First-principles data

With r²SCAN, we obtain for neutral Pb on the Si site in ruthenium lead silicide Ru₄Pb₃Si (R3) (periodic cell with 32 atoms) a calculated highest occupied to lowest unoccupied eigenvalue gap of 0.000 eV. With DFT-LDA, we obtain for a neutral vacancy on the W sublattice (next to 3 S and 3 Se) in ordered WS₀.₅Se₁.₅ (P3m1) (24-site supercell, all Δμ = 0 relative to the elemental phases) (remark: doubtful: it includes the strain energy of another functional's geometry) an E_f of 5.50 eV. With GGA-PBE, we obtain for the (112̄0) surface plane of intermetallic PtAuSn₂ (P3̄m1) (thickness t = 6.4 Å) a surface energy of 0.76 J/m^2. With GGA-PBEsol, we obtain for the (001) surface plane of rock-salt SnAs (Fm3̄m) (thickness t = 8.6 Å) a vacuum work function of 4.35 eV. With GGA-PBEsol, we obtain for the (112̄0) surface plane of Sc₂SeTe₂ (P6̄m2) (thickness t = 6.5 Å) (remark: doubtful: it includes the strain energy of another functional's geometry) a surface energy of 0.63 J/m^2. With revPBE, we obtain for the cesium thallium lead bromide CsTlPb₂Br₆ (Pmn2₁) a calculated band-gap energy of 2.86 eV. Calculations on a neutral vacancy on the Bi sublattice in GeBiSbSe₄ (R3m) (28-site supercell, all Δμ = 0 relative to the elemental phases) with rev-vdW-DF2 yield an E_f of 2.01 eV. Calculations on CrCsP₂Te₇ (C2) with GGA-PBE yield a net magnetization of 0.27 μB per atom. Calculations on an ultrathin sheet of tetragonal SnO (layer count 4) with r2SCAN+D3(BJ) yield a calculated band-gap energy of 0.41 eV. Measurements on SnO (P4/nmm) find an optical gap of 4.2 eV (nanostructure, 1 layer, electron energy-loss onset). With PET-OMat-S (machine-learned potential), we obtain for intermetallic CoPdNi (I4mm) a bulk modulus of 178 GPa. With DFT-LDA, we obtain for the (001) surface plane of molybdomenite (PbSeO₃) (thickness t = 19.2 Å) (remark: doubtful: the cells may differ in a second way, such as a distortion that only some of them made, so their differences needn't come from the stated change) an ionization potential of 5.98 eV. Calculations on the (110) surface of ZrTiN2 (P4/mmm) (11.0 Å film) with GGA-PBEsol yield an average distance from each atom to its closest neighbor of 2.143 Å, a slab thickness between the outermost nuclei of 8.946 Å and a shortest interatomic distance of 2.036 Å. With rVV10, we obtain for Sc₂Ge₂Se₃S₂ (P3̄m1) an E_f of -1.10 eV atom⁻¹. Calculations on the thallium titanium fluoride Tl₂TiF₆ (P3̄m1) with GGA-PBEsol yield a lattice constant a of 5.872 Å, a c-axis lattice parameter of 4.778 Å, a crystallographic density D_x of 6.641 g/cc, an average distance from each atom to its closest neighbor of 2.107 Å and a shortest interatomic distance of 1.881 Å. In the lab, it shows a = 5.961, c = 4.856 Å (powder X-ray diffraction). Calculations on intermetallic Fe₃Co₂Ni (P2/m) with r²SCAN yield an electronic density of states near the Fermi level (within about 0.4 eV) of 0.688 states/eV per atom, a spin polarisation in the vicinity of the Fermi level of -61.16 % and a maximum atom-resolved spin moment of 3.097 μ_B. With GGA-PBE, we obtain for a neutral vacancy on the Mg sublattice in magnesium copper arsenide Mg₃Cu₃As₄ (P4̄3m) (periodic cell with 40 atoms) an electronic density of states near the Fermi level (within about 0.4 eV) of 0.389 states/eV per atom. With GGA-PBEsol, we obtain for the (101̄1) surface plane of ordered Si₀.₅Sn₀.₅ (R3̄m) (H-terminated 14.3 Å slab) a slab thickness between the outermost non-H nuclei of 13.43 Å and a smallest separation between two non-hydrogen atoms of 2.378 Å. Calculations on Bi replacing Te in ordered SnS₁.₅Te₀.₅ (P3m1) (1/4 substitution) with optB88-vdW (remark: doubtful: it includes the strain energy of another functional's geometry) yield a substitution energy of -0.16 eV. With GGA-PBE, we obtain for Nb replacing Zr (site 1 of 2) in ordered Hf₀.₂₅Zr₀.₇₅O₂ (Amm2) (1/6 substitution) a total spin moment m_s of the cell of 1 μ_B and a maximum atom-resolved spin moment of 0.732 μ_B. With MACE-MPA-0 (machine-learned potential), we obtain for the (0001) surface plane of strontium chromium nitride Sr₃CrN₃ (P6₃/m) (thickness t = 5.2 Å) a surface energy of 0.47 J/m^2. Calculations on the (010) surface plane of intermetallic Ta₂WMo₂ (Fmmm) (thickness t = 6.9 Å) with r²SCAN yield a vacuum work function of 4.82 eV. Calculations on the (001) surface plane of rubidium calcium hydride Rb₂CaH₄ (I4/mmm) (thickness t = 7.3 Å) with HSE06@PBE yield a calculated band-gap energy of 4.04 eV. With r²SCAN, we obtain for Zr replacing Bi in lithium niobium bismuth oxide Li₂NbBiO₆ (R3) (1/4 substitution) (remark: doubtful: it includes the strain energy of another functional's geometry) a substitution energy of -6.72 eV. Calculations on Sn₂Si₂Ge₃C (Fmm2) with MACE-MPA-0 (machine-learned potential) yield an E_f of 0.23 eV atom⁻¹.